## Cl<sub>6</sub>MnTi in R-3, #148
DD-RSH-CAM results
calculated band gap: 3.78 eV

## La<sub>2</sub>MgO<sub>6</sub>Zr in R-3, #148, ε<sub>biax</sub> = +0.5% in the (0001) plane
r2SCAN+rVV10 results
calculated band gap: 4.70 eV

## AgGe<sub>2</sub>Li in P-6m2, #187
HSE12 results
calculated smallest direct gap: 1.173 eV
hole mass (harmonic mean over directions): 0.532 m_e

## Ag<sub>2</sub>CdSnTe<sub>4</sub> in I-42m, #121
DFT-PBEsol results
shear modulus (Hill average): 13.21 GPa
Young's modulus (Hill average): 36.06 GPa
elastic constant C11: 55.36 GPa
elastic constant C12: 39.32 GPa
elastic constant C13: 39.32 GPa
elastic constant C33: 55.11 GPa

## FeNTi in P4/nmm, #129, parallel spin configuration
rVV10 results
calculated band gap: 0.00 eV

## α-As2Te3 in C2/m
HSE06+D3 results
lattice constant a: 14.47 Å
lattice constant b: 3.991 Å
lattice constant c: 9.939 Å
density: 6.188 g/cm³
mean distance to the nearest neighbour: 2.679 Å
β of the conventional cell: 95.26 °
measured: a = 14.4 Å (300 K, on the paper's own axes), density 6 g/cm³ (monoclinic, single crystal, 293 K)

## S<sub>2</sub>Se<sub>2</sub>SnV in P-6m2, #187
rVV10 results
net magnetic moment: 0.19 μB/atom

## Fe<sub>2</sub>GeZn<sub>3</sub> in P6<sub>3</sub>/mmc, #194
rev-vdW-DF2 results
remark: doubtful: it includes the strain energy of another functional's geometry
formation energy: 0.28 eV/atom

## ClO<sub>3</sub>RbU in P2<sub>1</sub>/m, #11, uniaxial strain ∥ [100]: +3%
DFT-r2SCAN results
remark: without LO-TO splitting
highest zone-center phonon frequency: 835 cm-1

## Cl<sub>6</sub>InMgTi in P312, #149
DFT-PBEsol results
shear modulus (Hill average): 8.91 GPa
Young's modulus (Hill average): 23.46 GPa
elastic constant C11: 46.18 GPa
elastic constant C12: 21.34 GPa
elastic constant C13: 15.34 GPa
elastic constant C33: 19.22 GPa

## cesium silver bismuth chloride double perovskite, ε<sub>biax</sub> = -0.75% in the (001) plane
DSH results
calculated band gap: 3.98 eV
measured: unstrained Cs2AgBiCl6 (elpasolite (double perovskite), Fm-3m): band gap 2.77 eV (powder, indirect)

## UIrGe2 in Immm
MS1 results
remark: doubtful: it includes the strain energy of another functional's geometry
formation energy: -0.41 eV/atom

## palladium silicide (Pd<sub>2</sub>Si) in Fm-3m, #225
DFT-HSE06 results
calculated band gap: 0.00 eV
measured: Pd2Si (P-62m): band gap 0 eV (a metal, no gap)

## AcMnO<sub>6</sub>Te in P-31c, #163
LAK results
net magnetic moment: 0.44 μB/atom

## mu-Co<sub>7</sub>Nb<sub>6</sub>, uniaxial strain ∥ [0001]: +2%
DFT-PBEsol results
remark: doubtful
largest spin moment on one atom: 0.000 μB
spin polarisation near the Fermi level: -1.69 %

## K<sub>2</sub>Li<sub>4</sub>O<sub>6</sub>U in P-3m1, #164
DFT-PBEsol results
volume: 13.5 Å³/atom
measured: volume 13.64 Å³/atom (diffraction)

## Be<sub>3</sub>Cd<sub>3</sub>S<sub>2</sub>Se<sub>4</sub> in P3m1, #156
DFT-r2SCAN results
volume: 21.7 Å³/atom

## As<sub>2</sub>BiIn<sub>4</sub> in P1, #1
PET-OMat-S (machine-learned potential) results
lowest optical phonon at the zone centre (negative if imaginary): 18.61 cm⁻¹

## TaMoN in P4/nmm
vdW-DF3-opt2 results
density of states within about 0.2 eV of the Fermi level: 0.270 states/eV per atom

## MoSTe in P6<sub>3</sub>mc, #186
optB88-vdW results
bulk modulus: 50 GPa

## PbS<sub>3</sub> in P2<sub>1</sub>/m, #11
DFT-HSE06 results
calculated band gap: 0.56 eV

## Ta<sub>7</sub>V in Pmmm, #47, ε<sub>biax</sub> = -1.6% in the (100) plane
DFT-PBEsol results
density of states within about 0.2 eV of the Fermi level: 1.392 states/eV per atom
energy relative to the unstrained cell: 6.890 meV/atom
mean in-plane stress, positive in tension: -4.262 GPa

## Ir<sub>7</sub>Sn in Fm-3m, #225
DFT-PBEsol results
formation energy: 0.01 eV/atom

## Mg3Cd2Zn3Se8 in Cm, at 12 GPa
DFT (LDA) results
mean electron effective mass: 0.13 m_e